Computed values

formula & symmetry & system & lab value & functional & remark & result \\
\hline
orthorhombic Ni₅Pt & Pmmm & uniaxial strain ∥ [001]: -3%, transverse dimensions constant & - & PBE & - & average DOS within approximately ±0.2 eV of the Fermi level 1.569 states/eV per atom; spin polarization near EF -74.02 %; largest atomic spin magnetic moment 0.682 μ_B; strain energy per atom 12.58 meV atom⁻¹; uniaxial stress (tension positive) -11.83 GPa \\
orthorhombic NbZr₅ & Pmmm & - & - & PET-MAD-S 1.6 (machine-learned potential) & - & formation energy 0.12 eV per atom \\
NiAs-type CuSn & P6₃/mmc & - & volume = 19.33 Å³/atom (diffraction) & PET-MAD-S 1.6 (machine-learned potential) & - & volume per atom 18.7 Å³/atom \\
monoclinic SnCO₄ & Cc & +2% (001) biaxial strain & - & HSE06@PBE & - & calculated VBM–CBM gap 4.07 eV \\
ilmenite-type CoMnO₃ & - & - & saturation moment per atom = 0.14 μB (ilmenite, approximate, per formula unit) & PBE+U & - & net magnetic moment μ 0.00 μ_B/atom \\
InCl3 & - & sheet & - & LDA & - & electron affinity 4.79 eV \\
orthorhombic SnSi₃Ge₄ & Amm2 & at 4 GPa & - & rSCAN & - & calculated Eg (direct) 0.336 eV \\
trigonal Zn₃MgO₄ & P3m1 & -0.5% (0001) biaxial strain & - & rigid-ion Morse (force field) & - & strain energy per atom 0.327 meV atom⁻¹; mean in-plane normal stress in the tension-positive convention -0.896 GPa \\
TaVNb2O10 & Cm & at 5 GPa & - & r2SCAN & doubtful: the cells may differ in a second way, such as a distortion that only some of them made, so their differences needn't come from the stated change & shortest V–neighbor distance in the first coordination shell 1.700 Å; maximum distance from V to its first-shell neighbors 2.032 Å \\
Zr6PtGa2 & P-62m & - & - & PBEsol & without LO-TO splitting & top zone-centre optical mode 217 cm⁻¹ \\
EuSrNF & R3m & - & - & SevenNet-0 (machine-learned potential) & - & G_VRH 31.70 GPa; VRH Young's modulus 80.89 GPa; second-order elastic constant C11 112.2 GPa; second-order elastic constant C12 40.15 GPa; second-order elastic constant C13 35.41 GPa; second-order elastic constant C33 97.06 GPa \\
Ba2CaZr3O9 & P-3m1 & - & - & SevenNet-0 (machine-learned potential) & - & volume per atom 15.1 Å³/atom \\